Simulation summary

crystal	symmetry	system	theory	remark	result	measured
Sc2InGaO6	R3	Pb substituting for Ga, 1 in 4	PBEsol	-	substitution energy 3.32 eV	-
monoclinic AsNb$_{2}$P$_{2}$Ta	Cm	S$_{\mathrm{P}}$ defect (site 3 of 4), 1 of 12 replaced	revTPSS	doubtful: it includes the strain energy of another functional's geometry	substitution energy -0.06 eV	-
tetragonal ordered Sn$_{0.5}$Ge$_{0.5}$O$_{2}$(001) surface	I4$_{1}$/a	10.7 Å slab	PBEsol	-	computed band gap 1.27 eV	-
trigonal PtTe$_{2}$	P$\bar{3}$m1	neutral V$_{\mathrm{Pt}}$ defect, 27-atom supercell, Te-rich conditions	PET-OMat-S (machine-learned potential)	-	formation energy 0.82 eV	-
tetragonal BaCd$_{11}$	I4$_{1}$/amd	Ag$_{\mathrm{Cd}}$ defect (site 2 of 3), 1 of 22 replaced	r2SCAN	-	lattice constant a 12.05 Å; lattice constant c 7.736 Å; mean distance from the doped site to its 12 nearest neighbours 3.196 Å; change in volume per atom -0.816 %	-
CdZn3O4	Cm	-	SevenNet-0 (machine-learned potential)	without LO-TO splitting	highest zone-center phonon frequency 509 cm-1	-
orthorhombic CdHg$_{2}$S$_{4}$Zn	Amm2	-	Stillinger-Weber (force field)	-	shear modulus (Hill average) 27.25 GPa; Young's modulus (Hill average) 71.97 GPa; highest zone-centre vibration of the computed cell 416.9 cm⁻¹; energy of mixing from Cd3ZnS4 and Hg3ZnS4 in the Amm2 structure -0.777 meV/atom; Poisson's ratio (Hill average) 0.321; longitudinal speed of sound in a polycrystal 4.078 km/s	-
orthorhombic O$_{6}$Si$_{2}$Ti	C222	-	PBEsol	-	lattice constant a 5.155 Å; lattice constant b 9.434 Å; lattice constant c 5.826 Å; density 2.344 g/cm³; mean distance to the nearest neighbour 1.643 Å; mean distance from Si to its 4 nearest neighbours 1.623 Å	-
monoclinic SSeW	Cm	-	PBE+D3(BJ)	-	computed band gap 0.88 eV	SSeW (P3m1): optical gap 1.9 eV (film, 1 layer, 0 K, photoluminescence)
orthorhombic Ag$_{2}$Se(010) surface	Cmcm	11.6 Å slab	PBEsol	-	ionization energy 5.15 eV	-
rhombohedral N$_{3}$TaW$_{2}$	R32	-	PBEsol	-	volume 10.3 Å³/atom	-
tetragonal AlCu$_{2}$GaSe$_{4}$	I$\bar{4}$	-	PBE	-	volume 22.4 Å³/atom	-
orthorhombic Ge$_{2}$IrNi(100) surface	Pmn2$_{1}$	3.6 Å slab	PBE	-	work function 4.66 eV	-
tetragonal FeO$_{2}$Sr	P4/mmm	-	r2SCAN	-	density of states within about 0.4 eV of the Fermi level 0.287 states/eV per atom; spin polarisation near the Fermi level -64.47 %; largest spin moment on one atom 3.299 μB	ordered moment 3.6 μB (for Fe, at 10 K, by neutron diffraction, on a powder)
trigonal In$_{3}$PSb$_{2}$	P3m1	-	PBE	-	lattice constant a 4.533 Å; lattice constant c 11.13 Å; density 5.188 g/cm³; mean distance to the nearest neighbour 2.724 Å; shortest distance between two atoms 2.586 Å	-
trigonal O$_{2}$Ti	P3$_{1}$21	P$_{\mathrm{O}}$ defect, 1 of 18 replaced	PBE	-	substitution energy 5.83 eV	-
tetragonal BeTa$_{2}$(101) surface	I4/mcm	7.5 Å slab	PBEsol	-	density of states within about 0.2 eV of the Fermi level 0.983 states/eV per atom	-
tetragonal CGeSi$_{2}$	P$\bar{4}$m2	neutral F$_{\mathrm{i}}$ defect, pure-element reservoirs, 32-atom supercell	PBE	doubtful: it includes the strain energy of another functional's geometry	formation energy -1.32 eV	-
hexagonal MoNiP	P$\bar{6}$2m	As$_{\mathrm{P}}$ defect (3-fold site), As doping level: 16.7%	r2SCAN	-	density of states within about 0.4 eV of the Fermi level 0.632 states/eV per atom	-
hcp Pd(10$\bar{1}$0) surface	P6$_{3}$/mmc	14.4 Å slab	r2SCAN	-	density of states within about 0.2 eV of the Fermi level 1.658 states/eV per atom	-
tetragonal P$_{2}$SnZn	P$\bar{4}$m2	Si$_{\mathrm{P}}$ defect, 1 of 16 replaced	r2SCAN+D3(BJ)	-	computed widest gap near the Fermi level 0.606 eV; computed gap between filled and empty levels 0.000 eV	undoped P2SnZn (I-42d): band gap 1.66 eV (298 K, direct)
orthorhombic B$_{2}$CoFe	Pmn2$_{1}$	-	PBEsol	-	formation energy -0.43 eV/atom	-
SrNiO2	Cmcm	-	PBEsol	-	density of states within about 0.4 eV of the Fermi level 0.407 states/eV per atom; spin polarisation near the Fermi level -20.60 %; largest spin moment on one atom 0.314 μB	-
cubic Co$_{5}$O$_{8}$	F$\bar{4}$3m	Zn$_{\mathrm{Co}}$ defect (4-fold site), 1 of 10 replaced	LDA	doubtful: it includes the strain energy of another functional's geometry	substitution energy -1.57 eV	-